DFT results

ordered W0.5Mo0.5S2, 2D form | vdW-DF | E_vac − E_VBM 5.9 eV
cubic NbC | rSCAN (remark: doubtful: it includes the strain energy of another functional's geometry) | formation energy per atom -0.7 eV atom⁻¹ [lab value: formation enthalpy -138.9 kJ/mol (298 K)]
Fe3 O6 Ti1 [R3, no. 146], +2% biaxial strain in the (0001) plane | DFT (PBE) | cell length a 5.164 Å | length of lattice vector c 13.76 Å | ρ 4.884 g/cm^3 | mean distance to the closest neighbouring atom 1.952 Å | minimum first-shell distance around Fe 1.962 Å | largest Fe–ligand distance in the first coordination shell 2.203 Å
FeCl2 [Fm-3m] | rev-vdW-DF2 (remark: not the ground state; doubtful: the average over energy may be far from the value at the Fermi level itself, and can even change the other way) | electronic DOS in a window of about ±0.2 eV centered on the Fermi energy 1.765 states/eV per atom
LuGa3 [Pm-3m], +3% uniaxial strain along [111] | DFT (PBE) | volume per atom 19 Å³/atom [lab value: unstrained LuGa3 (Pm-3m): volume 18.11 Å³/atom (diffraction)]
Br2 Cs1 F1 Pb1 [P4/mmm, no. 123] | DFT-LDA | min. optical phonon freq. at Γ (imag. as negative) -63.90 1/cm
ordered In0.5Ga0.5Se [P-3m1, no. 164] | PBE+D3(BJ) | bulk modulus 28 GPa
Ba1 Bi1 F1 S2 [P4/nmm, no. 129] | PBE+D3(BJ) | ρ 5.820 g/cm^3 | mean distance to the closest neighbouring atom 2.635 Å | cell length a 4.138 Å | length of lattice vector c 14.31 Å | ⟨d⟩ from the Ba site to its 4 NNs 2.633 Å
beta-BaCu2S2, -2% uniaxial strain along [100] | PBE+D3 (remark: without LO-TO splitting) | highest optical phonon frequency at Γ 293 1/cm
Cd1 Fe1 S1 Te1 [Pmmm, no. 47] | DFT (r2SCAN) | magnetic moment 0.0 μB per atom
C1 Hf1 [P-6m2, no. 187] | DFT (PBE) | ρ 12.01 g/cm^3 | mean distance to the closest neighbouring atom 2.366 Å | cell length a 3.233 Å | length of lattice vector c 2.909 Å | minimum distance from Hf to any other atom 2.366 Å [lab value: C1 Hf1 (NaCl type, Fm-3m): density 12.6 g/cm³]
Ge1 Sc2 Te4 [R-3m, no. 166] | PET-MAD-S 1.6 (machine-learned potential) | volume per atom 33 Å³/atom